First-principles data

Q: What does r2SCAN+U give for KNa₂CaFe₂(PO₄)₃ in C2/c?
A: The formation energy is -2.49 eV/atom.

Q: What does r2SCAN+rVV10 give for GeSiSe₄(1 1 0) in I4̄?
A: The surface energy is 0.52 J/m2.

Task: estimate the r2SCAN+U result for NaCa₂GdFe₄Ti₈O₂₄ in Pmm2.
Answer: density 4.87 g/cm³ and energy above competing phases 12 meV/atom

Task: estimate the r2SCAN+rVV10 result for La₂MgNS₂ in P3̄m1.
Answer: magnetic moment 0.00 μB/atom

Q: What does r2SCAN+U with independent particles and r2SCAN+U's gap give for V₂O₃ in Ibca?
A: The spread of the onset of absorption between polarisations is 0.12 eV, the electronic permittivity by independent particles is 6.09, the absorption coefficient at 589 nm is 5.77 per μm and the limiting solar efficiency of a film 50 nm thick is 9.8 %.

Q: What does r2SCAN+D4 give for L-SbOF in Pnma?
A: The volume is 16.4 Å³/atom.
Experimentally, it has a volume of 16.62 Å³/atom (diffraction).

Q: What does r²SCAN give for Ca₆Mg₂O in Fm3̄m?
A: The magnetic moment is 0.00 μB/atom.

Q: What does Boltzmann equation in r2SCAN give for AlBAs₂ in I4̄2d (temperature: 300)?
A: The mean lattice thermal conductivity in r2SCAN at 300 K is 90.9 W/(m K), the lattice thermal conductivity in its worst direction at 300 K by the Boltzmann equation in r2SCAN is 81.37 W/(m K), the ratio of the best direction's lattice thermal conductivity to the worst's at 300 K by the Boltzmann equation in r2SCAN is 1.18, the mean width of the phonons, as a share of their frequency, at 300 K by the Boltzmann equation in r2SCAN is 0.23 % and the share of the lattice thermal conductivity that is tunnelling between modes at 300 K by the Boltzmann equation in r2SCAN is 0.24 %.